DFT results

AuSi<sub>4</sub> (Ccce) was studied in DFT-PBE, where its average DOS within approximately ±0.4 eV of the Fermi level equals 0.361 states/eV per atom. ordered GaP<sub>0.5</sub>As<sub>0.25</sub>Sb<sub>0.25</sub> (I-4) ((110) in-plane biaxial strain of -0.8%) was studied in DFT-PBE, where its harmonic mean of the directional hole effective masses equals 0.140 m0. Na<sub>2</sub>TiCrO<sub>6</sub> (P4/mmm) was studied in DFT-PBEsol, where its volume per atom equals 11 Å3/atom. Within DFT-r2SCAN, NaV<sub>4</sub>O<sub>10</sub> (C2/m) is found to have a magnetic moment of 0.1 μ_B/atom. La<sub>3</sub>Al (Pm-3m) was studied in DFT (LDA), where its E<sub>f</sub> equals -0.2 eV/atom. Al<sub>3</sub>B<sub>5</sub>N<sub>8</sub> (Pmm2) was studied in rev-vdW-DF2, where its calculated direct band gap equals 3.007 eV. MnZnC<sub>2</sub>O<sub>6</sub> (R-3) was studied in MACE-MPA-0 (machine-learned potential), where its B<sub>0</sub> equals 108 GPa. Within AM05, Ru (Fm-3m) is found to have an average DOS within approximately ±0.2 eV of the Fermi level of 1.042 states/eV per atom, a mean magnitude of the group velocity on the Fermi surface of 6.963 10⁵ m/s, a VRH shear modulus G of 202.7 GPa, a Young's modulus E in the Hill approximation of 509.0 GPa, a C11 of 521.4 GPa and a C12 of 259.1 GPa. In the lab, Ru (P63/mmc) shows a shear modulus of 172 GPa. In the lab, Ru (hcp, P63/mmc) shows a Young's modulus of 432 GPa. Within rigid-ion Morse (force field), SnGeTi2O8 (Pmmm) (+1.6% uniaxial strain along [001]) is found to have a total energy per atom referenced to zero strain of 3.389 meV/atom and a tension-positive uniaxial stress of 6.309 GPa. Within PET-MAD-S 1.6 (machine-learned potential), Sc<sub>4</sub>N<sub>3</sub>F<sub>3</sub> (C2) (-1% [100] uniaxial strain) is found to have a volume per atom of 13 Å3/atom. ordered GaAs<sub>0.5</sub>P<sub>0.5</sub> (Cm) (+2% [001] uniaxial strain) was studied in DFT-PBEsol, where its harmonic mean of the directional hole effective masses equals 0.160 m0, its total energy per atom referenced to zero strain equals 3.981 meV/atom and its tension-positive uniaxial stress equals 3.086 GPa. Within non-SCC DFTB (tight binding), β-cristobalite silica (I-42d) ((001) in-plane biaxial strain of +1%) is found to have a volume per atom of 14 Å3/atom. In the lab, unstrained SiO2 (P3221) shows a volume of 12.54 Å³/atom (diffraction). Y5Al3O12 (P-1) was studied in PBE0@PBE, where its calculated E<sub>gap</sub> equals 7.8 eV. Within PET-OMat-S (machine-learned potential), TaNbTe8 (P422) is found to have a C44 of 8.73 GPa. ZrSiO4 (F-43m) was studied in DFT-PBEsol, where its B<sub>0</sub> equals 108 GPa. When ZrSiO4 (zircon, I41/amd) is measured, the bulk modulus is 224.9 GPa (single crystal, 300 K, single-crystal X-ray diffraction in diamond-anvil cell). Within DFT (LDA), ordered Mg<sub>0.5</sub>Zn<sub>0.5</sub>O (Pmn2<sub>1</sub>) (at 5 GPa) is found to have a volume per atom of 11 Å3/atom. CoAu (R-3m) was studied in DFT-PBEsol, where its magnetic moment equals 0.9 μ_B/atom. Within DFT-PBEsol, Ni<sub>2</sub>CuSn (Ama2) ((001) plane strained biaxially by +2.4%, remaining dimensions unchanged) is found to have a ⟨d<sub>NN</sub>⟩ of 2.543 angstrom, a minimum distance from Cu to its nearest neighbors of 2.511 angstrom and a longest center-to-vertex distance in the Cu coordination polyhedron of 2.860 angstrom. Within DFT-PBEsol, Sn3SiO8 (P2) (+1% uniaxial strain along [100]) (remark: doubtful) is found to have a harmonic mean of the directional hole effective masses of 2.236 m0. GeSi<sub>2</sub>N<sub>4</sub> (Pm) was studied in HSE06@PBE, where its calculated direct band gap equals 5.062 eV. Within DFT-PBE, Mn<sub>5</sub>SnGe<sub>2</sub> (Pbam) is found to have a magnetic moment of 1.4 μ_B/atom. Within DFT-PBE, KScCd<sub>2</sub>F<sub>8</sub> (Cm) (lattice parameters set to KScZn<sub>2</sub>F<sub>8</sub> values) is found to have an electron band mass of 0.67 m0. ordered Hf<sub>0.5</sub>Zr<sub>0.5</sub>S<sub>2</sub> (P2/m) ((100) plane strained biaxially by +2%, remaining dimensions unchanged) was studied in PBE+D3(BJ), where its lowest zone-center optical phonon frequency (negative if imaginary) equals 59.21 cm-1. A two-dimensional crystal of nickel chloride (under an in-plane biaxial strain of -1.2%) was studied in DFT-r2SCAN, where its maximum spin magnetic moment on a single atom equals 1.590 μ_B, its total energy per atom referenced to zero strain equals 2.376 meV/atom and its average in-plane stress (tensile positive) equals -0.932 N/m.